DFT results

- InGa5As6 [Cm], Fe substituting for Ga (site 4 of 5), 10% Fe: PBE cell parameter a 21.19 Å, unit-cell parameter b 4.089 Å, unit-cell parameter c 6.769 Å, average of the 4 shortest interatomic distances from the doping site 2.405 Å, relative variation of the volume per atom -1.036 %
- Y2ScInN4 [Cm], (010) face, 8.4 Å thin film: PBE E_vac − E_VBM 3.43 eV
- antifluorite Na2Se [Fm-3m]: LDA ΔH_f -1.05 eV atom⁻¹; vs observed: formation enthalpy -342 kJ/mol (298 K, thermochemical tables)
- bcc tungsten, (311) face, 3.8 Å thin film: PBE workfunction 4.04 eV; vs observed: work function 4.5 eV (bcc, single crystal, (311) face, probe-hole field emission microscopy)
- α-gallium phosphate [P3121]: r2SCAN ΔH_f -2.31 eV atom⁻¹; vs observed: formation enthalpy -1413 kJ/mol, or -2.441 eV/atom (trigonal)
- tin [Fm-3m], (111) face, 11.2 Å thin film: PBEsol E_surf 0.39 J/m2; vs observed: Sn (I41/amd): mean surface energy 0.68 J/m² (solid at melting point)
- ordered Zr0.5Ti0.5O2 [C2/m]: PBEsol cell parameter a 10.87 Å, unit-cell parameter b 3.885 Å, unit-cell parameter c 7.769 Å, density 4.408 g/cc, mean nearest-neighbor separation 1.962 Å, ∠(a, c) of the conventional cell 111.1 deg; vs observed: Zr0.5Ti0.5O2 (orthorhombic, Pbcn): density 5.15 g/cm³ (theoretical density from unit cell)
- In2GaAl2P5 [R3m]: PET-MAD-S 1.6 (machine-learned potential) average volume per atom 22.5 Å³/atom